## 1T-hafnium diselenide [No. 164]
rVV10 results
calculated band gap: 0.42 eV
experimental value: band gap = 1.1 eV

## Mg3CdTe4 [P-43m], -1.5% uniaxial strain along [111], other dimensions held
DD-r2SCANH results
calculated band gap: 3.18 eV
experimental value: Mg3CdTe4 (alloy, F-43m): band gap = 2.8 eV (film)

## YRu [No. 221]
r2SCAN results
calculated band gap: 0.00 eV

## Cu2GaBTe4 [No. 82]
HSE06 results
calculated band gap: 1.56 eV

## GaAlTeS [No. 156]
r2SCAN+D3(BJ) results
calculated band gap: 1.31 eV

## Bi3O4I [P4/mmm]
AM05 results
calculated band gap: 1.27 eV

## Na2Be2SbAs [No. 164], SL with (m, n) = (2, 2)
r2SCAN+D3(BJ) results
calculated band gap: 0.96 eV

## WMoSi [No. 59]
HSE06 results
calculated band gap: 0.00 eV

## TiMoS3Se [No. 156]
HSE06+D3(BJ) results
calculated band gap: 0.00 eV

## Cd3Te2Se [Cmc21]
r2SCAN results
calculated band gap: 1.15 eV

## α-VIr [Cmmm], -1.2% uniaxial strain along [010]
HSE06 results
calculated band gap: 0.00 eV

## Bi3GaSe6 [No. 160], lattice fixed to that of Bi3InSe6
LDA results
remark: doubtful: the gap is so narrow that the bands may be crossed or inverted
calculated band gap: 0.13 eV